Computed values

With r²SCAN, from the Fermi surface, we obtain for Mn2Fe3Al4 (P-3m1) a ⟨ωp⟩ of 5.27 eV.
Calculations on a (111)-oriented surface of tetragonal intermetallic Zr4CuAl (I422) with r²SCAN yield a surface formation energy of 1.90 J m-2.
With r²SCAN, we obtain for the (20-21) surface of Hf6In2N (P-3m1) a vacuum work function of 4.07 eV.
With rev-vdW-DF2, we obtain for tetragonal lanthanum indium oxide LaInO (P4/nmm) an enthalpy of formation of -2.19 eV/atom.
With r²SCAN+rVV10, we obtain for a (103)-oriented surface of tetragonal AgCuZnGeTe4 (I-4) a surface formation energy of 0.48 J m-2.
Calculations on a (101)-oriented surface of orthorhombic samarium palladium germanide SmPd2Ge (Pnma) with r²SCAN yield a surface formation energy of 1.25 J m-2.
With HSE06, on the structure from r²SCAN+U, of the electrons alone, at long wavelengths, we obtain for CuV2O6 (P-1) an index of refraction (n) of 2.122 and an optical birefringence of 0.152.
Calculations on tetragonal ordered Hf0.2Zr0.8N (I4/m) with r²SCAN, intrinsic part, bands filled at 300 K yield a σSH (r2SCAN, spin ∥ spin current) of 38 ħ/e S/cm and a spin-Hall conductivity (SHC) at the r²SCAN level of -104 ħ/e S/cm.
Calculations on Ag2Ga2SeS3 (C2) with phonons at Γ and the response to a field (r²SCAN) yield a zero-frequency dielectric constant ε(0) given to AMSET of 9.5 and an effective energy of the polar optical phonons of 32 meV.
Calculations on the (20-1) surface of Sc3RuSi3 (C2/m) with r²SCAN yield a vacuum work function of 3.05 eV.
Calculations on NaMn3Br8 (C2/m) with r²SCAN+U+rVV10 yield a ρ of 4.24 g/cm^3, a decomposition energy (negative if stable) of 41 meV per atom and a N(EF) of 0.48 per eV per atom.
Calculations on monoclinic intermetallic Ba2In2Bi3 (C2/m) with r²SCAN yield an incompressibility of 29 GPa.
With vdW-DF-cx, we obtain for rhombohedral TaBSe (R-3m) a sliding energy barrier of 3.39 meV Å⁻² and an energy barrier for interlayer sliding at the more resistant gap if two exist of 3.39 meV Å⁻².
Calculations on orthorhombic Nb3SiN (Cmcm) with HSE yield a calculated band-gap energy of 0.00 eV.
With r²SCAN+U, we obtain for orthorhombic iron cobaltite (Imma) a rigidity modulus of 75 GPa and a modulus of elasticity of 197 GPa.
Calculations on V13Re2 (P-1) with r²SCAN yield an incompressibility of 196 GPa.
With HSE06+D3, we obtain for MoTe2 (R3m) a calculated minimum direct band gap of 1.66 eV, a ρ of 8.43 g/cm^3 and a decomposition energy (negative if stable) of 8 meV per atom. Measurements on MoTe2 (2H (α), P63/mmc) find a density of 7.8 g/cm³. Measurements on MoTe2 (P63/mmc) find a smallest direct gap of 1.06 eV (spectroscopic ellipsometry).
With r²SCAN+rVV10, we obtain for tetragonal CdAl4Sb4S (I-4) an incompressibility of 56 GPa.
Calculations on monoclinic Cu2In2Te3S (C2) with HSE yield a calculated minimum direct band gap of 1.02 eV, a calculated Eg (with SOC) of 0.86 eV, a ρ of 5.70 g/cm^3 and a decomposition energy (negative if stable) of 22 meV per atom.
With phonons alone in r²SCAN, at 300 K, we obtain for tetragonal Ca4SiAs (P4/mmm) an electron λ_mfp (300 K, r2SCAN, any SOC correction applied) of 6.1 nm and a ρph(300 K) from r2SCAN with any SOC correction of 54.15 μΩ cm.
With strained cells' levels (r²SCAN, without spin-orbit coupling), we obtain for orthorhombic cesium copper oxide CsCuO2 (Cmcm) a deformation potential E_def of the valence band of 1.1 eV.
With Boltzmann equation in r²SCAN+rVV10, we obtain for monoclinic PtTeICl (P21/m) a relative coherence contribution to the lattice thermal conductivity at room temperature (BTE, r2SCAN) of 9.00 %, a κL,max/κL,min at room temperature (r2SCAN, BTE) of 3.99, a κ_lat along the lowest-conductivity axis (T = 300 K, r2SCAN+rVV10) of 0.93 W/m·K, a mean phonon Γ/ω (r2SCAN+vdW, 300 K) of 3.1 % and a mean κ_lat at room temperature obtained by solving the phonon Boltzmann equation with r2SCAN force constants of 2.35 W/m·K.
With r²SCAN+rVV10, we obtain for mercury indium sulfide thiospinel a BTE-calculated LTC along the a axis at room temperature using r2SCAN of 1.70 W/m·K, a r2SCAN lattice thermal conductivity κL in the b direction at room temperature from the phonon Boltzmann equation of 1.70 W/m·K, a r2SCAN BTE lattice thermal conductivity along c at room temperature of 1.70 W/m·K, a phonon mean free path at which the normalized cumulative κL reaches 0.5 (BTE with r2SCAN, T = 300 K) of 10.5 nm, an average lattice thermal conductivity κL at room temperature without isotope scattering (Boltzmann transport equation, r2SCAN) of 1.70 W/m·K and a four-phonon scattering fraction for heat-carrying modes at room temperature from the Boltzmann transport equation with r2SCAN of 14.6 %.
Calculations on Hf2PtCu (P21/m) with r²SCAN yield a net magnetic moment μ of 0.00 Bohr magnetons per atom.
Calculations on monoclinic Ag2HgSiTeS3 (Cm) with r²SCAN yield a clamped-ion permittivity ε∞ computed with the r2SCAN functional of 7.83.
Calculations on colquiriite-type LiCaCrF6 with Boltzmann equation in the hybrid HSE06 (remark: without scattering by spins) yield a HSE06 Boltzmann-transport lattice thermal conductivity anisotropy (highest/lowest direction) at room temperature of 1.01, a phonon thermal conductivity κph in the direction where it is lowest, from the Boltzmann equation with HSE06 at room temperature of 3.74 W/m·K and a HSE06 lattice thermal conductivity κ_lat at room temperature, averaged over x, y and z of 3.8 W/m·K.
Calculations on monoclinic sodium indium oxide Na3InO3 (P21/c) with r²SCAN yield a net magnetic moment μ of 0.00 Bohr magnetons per atom.
Calculations on monoclinic strontium gallium arsenide Sr3Ga2As4 (C2/c) with HSE06 with spin-orbit coupling where it matters, at 300 K yield a hole density-of-states effective mass (HSE06) of 0.35 m_0.
With r²SCAN, we obtain for triclinic intermetallic Pd2Al13 (P-1) a net magnetic moment μ of 0.00 Bohr magnetons per atom.
Calculations on CuNi3O6 (Cmmm) with r²SCAN yield an enthalpy of formation of -0.94 eV/atom.
With r²SCAN+rVV10, we obtain for monoclinic Cd3AsI2Cl (Pm) a V/N of 32.8 Å³ per atom.
Calculations on kesterite Ag2ZnGeS4 with AMSET without the carriers' screening of phonons (r²SCAN's bands fitted to HSE06's, with spin-orbit coupling) yield an AMSET hole drift mobility at T = 900 K of 3 cm² V⁻¹ s⁻¹, a (S²σ)_max for hole doping (AMSET, T = 900 K) of 10.9 μW/(cm K²), a thermoelectric power from AMSET for 10¹⁹ holes/cm³ at 900 K of 577 uV/K, a dimensionless figure of merit at 900 K, optimized over hole concentration, for an assumed phonon thermal conductivity of 0.71, a hole drift mobility along the second-best axis at T = 900 K from AMSET of 3 cm² V⁻¹ s⁻¹ and a hole POP scattering rate at 900 K (undoped crystal) of 346.9 per ps.